Simulation summary

When Pb1 S1 Se1 Zn1 in Pmm2 is calculated with DFT-r2SCAN, the theoretical minimum direct band gap is 1.774 eV.

We ran DFT-HSE06 on Ag1 H2 N1 in I-4 and found that its theoretical minimum direct band gap is 1.177 eV.

We ran HSE06@PBE on Au1 Cs1 Se1 in Cmcm (+3.6% uniaxial strain along [100]) and found that its theoretical minimum direct band gap is 2.744 eV.

We ran HSE06@PBE on ordered Mo₀.₅W₀.₅O₃ in Amm2 (+0.8% biaxial strain in the (001) plane) and found that its theoretical minimum direct band gap is 2.952 eV.

We ran DFT-PBEsol on Cu1 N2 Rb1 Ti1 in P-4m2 and found that its theoretical minimum direct band gap is 1.212 eV.

We ran rev-vdW-DF2 on SnZnSe2 in P-6m2 and found that its theoretical minimum direct band gap is 0.402 eV.

When C6 Zn1 in P6/mmm is calculated with r²SCAN+rVV10 (remark: doubtful: the gap is so narrow that the bands may be crossed or inverted), the theoretical minimum direct band gap is 0.031 eV.

We ran rev-vdW-DF2 on Al1 B2 In3 N6 in Cm (on the lattice of Ga3AlB2N6) (remark: doubtful: the gap is so narrow that the bands may be crossed or inverted) and found that its theoretical minimum direct band gap is 0.191 eV.

When a 2D slab of molybdenum(IV) selenide is calculated with DFT-HSE06, the theoretical minimum direct band gap is 2.065 eV.

We ran vdW-DF-cx on TiSn3S3Se5 in P3m1 (+1% biaxial strain in the (0001) plane, other dimensions held) and found that its theoretical minimum direct band gap is 0.381 eV.

We ran GW (G0W0 from PBE) on tausonite (strontium titanium oxide) (+0.8% biaxial strain in the (001) plane) and found that its theoretical minimum direct band gap is 3.499 eV. Experiment gives unstrained SrTiO3 (Pm-3m) a smallest direct gap of 3.85 eV (spectroscopic ellipsometry at room temperature).

We ran DFT-PBEsol on Ag1 Al2 Cu1 Se4 in I-4 and found that its theoretical minimum direct band gap is 0.896 eV.

We ran DFT-PBEsol on Cd1 S4 Se1 Zn4 in R3m and found that its theoretical minimum direct band gap is 0.490 eV.

When WMoS2Se2 in P3m1 is calculated with vdW-DF-C09, the theoretical minimum direct band gap is 1.488 eV. When WMoS2Se2 (alloy, P63/mmc) is measured, the optical gap is 1.74 eV (nanostructure, UV-Vis absorbance).

When cubic barium metastannate in Pm-3m (+1% uniaxial strain along [111], other dimensions held) is calculated with PBE+SOC, the theoretical minimum direct band gap is 1.168 eV. Measurements on unstrained BaSnO3 (cubic perovskite, Pm-3m) find a smallest direct gap of 3.57 eV (single crystal, 300 K, STEM-EELS).

When ordered Mg₀.₇₅Zn₀.₂₅O in Pm-3m (+2% biaxial strain in the (001) plane, other dimensions held) is calculated with HSE06@PBE, the theoretical minimum direct band gap is 4.481 eV.